In experiments on ErPt3 (Pm-3m), the volume is 16.63 Å³/atom (diffraction). L12 ErPt$_3$ was studied in DFT (PBE), where its volume equals 17.2 Å³/atom.